SCAN+rVV10 predicts that trigonal BaB₂O₃F₂ in P31m, no. 157 has an average volume per atom of 10.7 A^3/atom. DFT-PBEsol predicts that rhombohedral CaZnSSe in R3m, no. 160 has an average volume per atom of 26.3 A^3/atom. DFT-PBEsol gives orthorhombic dicobalt nitride in Pbcn, no. 60 an average volume per atom of 8.7 A^3/atom. As measured, Co2N (Pnnm) has a volume of 9.52 Å³/atom (diffraction). DFT-PBEsol gives cubic Cs₂CrBr₆ in Fm3̄m, no. 225 (uniaxial strain ∥ [110]: +1%) an average volume per atom of 32.2 A^3/atom. MACE-MPA-0 (machine-learned potential) gives cubic MgLa₃Fe in Pm3̄m, no. 221 an average volume per atom of 31.1 A^3/atom. DFT-r2SCAN gives rhombohedral In₃Al₄AsBi₆ in R3m, no. 160 (uniaxial strain ∥ [0001]: -0.8%) an average volume per atom of 33.3 A^3/atom. DFT-PBEsol predicts that monoclinic W₂Mo₃Ni in Cm, no. 8 has an average volume per atom of 14.9 A^3/atom. SevenNet-l3i5 (machine-learned potential) predicts that Na2Ga2SeTe3 in Fmm2 (+1.2% biaxial strain in the (010) plane) has an average volume per atom of 28.7 A^3/atom.